Computed values

| Crystal | Space group | Case | measured | Functional | Remark | Result |
|---|---|---|---|---|---|---|
| germanium(IV) oxide | P21/c | - | - | optB86b-vdW | - | mean electron mass 0.52 electron masses |
| NiCu7 | Fm-3m | - | - | DFT (PBEsol) | - | volume 11.2 Å³ per atom |
| Al2B4As3PSb2 | Cm | - | - | DFT (PBEsol) | doubtful | mean electron mass 0.32 electron masses |
| ZnLuAlTe4 | I-4 | - | - | GAM | - | calculated smallest direct gap 2.172 eV |
| Cu3Pt2Co | Pmmm | - | - | DFT (r2SCAN) | - | longitudinal speed of sound in a polycrystal 4.575 km/s; transverse speed of sound in a polycrystal 2.244 km/s; elastic Debye temperature 320.4 K |
| Rb3Na3Cd6AsP5 | P31m | - | - | PET-OMat-S (machine-learned potential) | without LO-TO splitting | top optical phonon 305 cm⁻¹ |
| YOs3B2 | P6/mmm | - | - | r²SCAN+SOC | - | energy of formation -0.37 eV per atom |
| Rh2FeGe | I4/mmm | parallel magnetic moments | - | DFT (PBEsol) | - | volume 13.2 Å³ per atom |
| V4Pd4AgAu3 | C2 | +1% biaxial strain in the (001) plane | - | DFT (PBEsol) | doubtful | volume 14.8 Å³ per atom |
| FeAl5V2 | Cmmm | under an applied pressure of 2.5 GPa | - | DFT (PBEsol) | - | lattice constant a 5.285 Å; lattice constant b 7.953 Å; lattice constant c 5.289 Å; density 4.372 g/cm³; mean distance to the nearest neighbour 2.615 Å; shortest distance from Al to its first shell of neighbours 2.588 Å |
| Sn6AuAg2Ni3Pd3 | R3 | under biaxial strain of -1% in the (10-10) plane | - | DFT (PBEsol) | - | volume 17.6 Å³ per atom |
| MoTa2O8 | Cmm2 | - | - | PBEsol0 | - | calculated smallest direct gap 3.478 eV; median energy of the optical transitions 7.749 eV |
| Pd9Mn7 | I4/mmm | under biaxial strain of +1.2% in the (110) plane | - | DFT (PBEsol) | not the ground state | lattice constant a 8.143 Å; lattice constant c 7.025 Å; density 9.573 g/cm³; mean distance to the nearest neighbour 2.629 Å; shortest distance from Pd to its first shell of neighbours 2.604 Å; longest distance from Pd to its first shell of neighbours 3.283 Å |
| SnTi3 | Pm-3m | - | - | DFT-LDA | - | volume 16.8 Å³ per atom |
| CsCl-type PdMn | - | under biaxial strain of -2.4% in the (001) plane | unstrained PdMn (P4/mmm): ordered moment 4.4 μB (for Mn, neutron diffraction) | WC | not the ground state | density of states within about 0.2 eV of the Fermi level 0.532 states/eV per atom; mean Fermi velocity 4.864 10⁵ m/s; spin polarisation near the Fermi level -52.88 %; largest spin moment on one atom 3.790 μB; magnetocrystalline anisotropy (positive for an easy axis) -0.064 meV/atom; magnetocrystalline anisotropy per volume (positive for an easy axis) -0.698 MJ/m³ |
| V4Co3CaO12 | Im-3 | - | a = 7.343 Å | DFT (r2SCAN) | - | lattice constant a 7.320 Å; density 5.187 g/cm³; mean distance to the nearest neighbour 1.973 Å |